Crystal	Space group	System	experiment	Method	Remark	Result
neighborite (sodium magnesium fluoride)	-	(100) surface, 11.0 Å film	-	PBE0@PBE	-	calculated band gap 8.88 eV
zinc-blende MgSe	F-43m	(110) surface, 12.6 Å film	-	rSCAN	-	ionization energy 6.55 eV
TaMo<sub>3</sub>Se<sub>8</sub>	Cm, no. 8	-	-	r2SCAN+D3(BJ)	-	volume 20.7 Å³ per atom
(101)-oriented Na<sub>2</sub>Zn surface	I4/mcm, no. 140	11.2 Å film	-	r2SCAN meta-GGA	-	calculated band gap 0.00 eV
(001)-oriented cristobalite-type germania surface	P4<sub>1</sub>2<sub>1</sub>2, no. 92	7.2 Å film	-	SCAN	-	ionization energy 8.35 eV
NaLaHfZrO<sub>6</sub>	I-4, no. 82	-	-	PBE+rVV10L	doubtful: it includes the strain energy of another functional's geometry	energy of mixing from NaLaZr2O6 and NaLaHf2O6 in the I-42m structure 0.244 meV/atom
WSSe	R3m, no. 160	sheet, 4 layers	WSSe (alloy, P63/mmc): optical gap 1.77 eV (1 layer, micro-photoluminescence peak)	DFT-LDA	doubtful: the gap is so narrow that the bands may be crossed or inverted	calculated smallest direct gap 0.312 eV
Ga2AlAs3	Cc	-	-	GFN1-xTB (tight binding)	-	shear modulus (Hill average) 29.69 GPa; Young's modulus (Hill average) 76.22 GPa; highest zone-centre vibration of the computed cell 323.6 cm⁻¹; Poisson's ratio (Hill average) 0.284; Vickers hardness (empirical estimate) 4.482 GPa; longitudinal speed of sound in a polycrystal 4.589 km/s
(001)-oriented orthorhombic perovskite scandium aluminate surface	-	9.9 Å film	-	r2SCAN meta-GGA	-	ionization energy 6.63 eV
LaBi<sub>2</sub>FeO<sub>6</sub>	R3, no. 146	Ge atom occupying a Bi lattice site (6-fold site), 1 in 6	-	DFT (PBEsol)	-	lattice constant a 5.754 Å; lattice constant c 14.84 Å; mean distance from the doped site to its 6 nearest neighbours 1.984 Å; change in volume per atom -3.579 %
W<sub>4</sub>GeSi<sub>7</sub>	Amm2, no. 38	neutral Ge antisite on the W site (next to 10 Si), 24-atom cell	-	r2SCAN meta-GGA	-	density of states within about 0.4 eV of the Fermi level 0.271 states/eV per atom
ZnSiO3	C2/m	neutral Zn vacancy, 30-atom cell, from the pure elements	-	DFT (PBE)	-	formation energy 5.48 eV
InGaAlAs<sub>3</sub>	P3m1, no. 156	-	-	SevenNet-l3i5 (machine-learned potential)	-	volume 25.7 Å³ per atom
Mg	Fm-3m	neutral H interstitial, 36-atom cell	-	DFT (PBEsol)	-	largest shift of a host atom 0.044 Å
ScBiO2Se	Cmcm	-	-	DFT (PBEsol)	-	formation energy -1.96 eV per atom
WMoSe4	P-6m2	Cl substituting for Se (next to 3 Mo), 6.25% Cl	Mo0.5W0.5Se2 (monolayer, P63/mmc): optical gap 1.57 eV (monolayer, 300 K, photoluminescence)	PBE0	-	calculated widest gap near the Fermi level 0.593 eV; calculated gap between filled and empty levels 0.000 eV; net spin moment of the cell 1 μB; largest spin moment on one atom 0.283 μB